Calculated properties

Crystal & Space group & System & Method & Remark & Bulk modulus [GPa] & measured \\
\hline
Ga3As2Bi & I-4m2 & - & r2SCAN & - & 59 & - \\
FeBiO$_2$S & P4mm & - & MACE-MPA-0 (machine-learned potential) & not the ground state & 114 & - \\
Nb$_2$Ta$_2$HfN$_5$ & I4/mmm & - & PET-OMAD-S (machine-learned potential) & - & 295 & - \\
antifluorite PbMg$_2$ & - & on the lattice of Mg2Sn & PBE & - & 43 & unstrained PbMg2 (Fm-3m): bulk modulus = 38.6 GPa \\
CuCo & P-6m2 & - & PET-OMat-S (machine-learned potential) & - & 171 & - \\
Ag & - & - & r2SCAN+rVV10 & - & 113 & bulk modulus = 101 GPa \\
Bi2InN3 & P-3m1 & - & r2SCAN & - & 148 & - \\
Si$_3$N$_4$ & I-43d & on the lattice of Ge3N4 & PBE & - & 115 & unstrained Si3N4 (β, P63/m): bulk modulus = 234 GPa \\
Mo & - & - & RPBE & - & 257 & bulk modulus = 272.5 GPa (298 K, isothermal) \\
cubic BaF2 & Fm-3m & - & PBEsol & - & 61 & bulk modulus = 56.82 GPa (298 K, isothermal) \\
Ga$_2$InPAs$_2$ & P3m1 & - & PBE & - & 59 & - \\
B2 OsTi & - & - & r2SCAN & - & 268 & - \\
La4Se3S & Pm-3m & - & PBE & - & 72 & - \\
CsRbCl2 & P-3m1 & - & PBEsol & - & 15 & - \\
HfSiC$_2$ & P6$_3$mc & - & PBEsol & - & 174 & - \\
FeLi$_2$P$_2$Se$_6$ & P312 & - & PET-OMat-S (machine-learned potential) & - & 33 & - \\